Computed values

We ran rev-vdW-DF2 on tetragonal Sn₅MgO₆ (space group P4mm, no. 99) and found that its cell parameter a is 3.865 angstrom, its cell parameter along the c axis is 14.40 angstrom, its calculated density is 5.511 g cm⁻³, its mean distance to the closest neighbouring atom is 2.178 angstrom, its shortest center-to-vertex distance in the O coordination polyhedron is 1.981 angstrom and its distance from oxygen to the furthest atom in its first coordination sphere is 2.268 angstrom. When cubic CaLi₂ (space group Fd-3m, no. 227) is calculated with GGA-PBEsol, the cell parameter a is 8.672 angstrom, the calculated density is 1.099 g cm⁻³ and the mean distance to the closest neighbouring atom is 3.243 angstrom. When CaLi2 (Fd-3m) is measured, a = 8.856 Å (diffraction).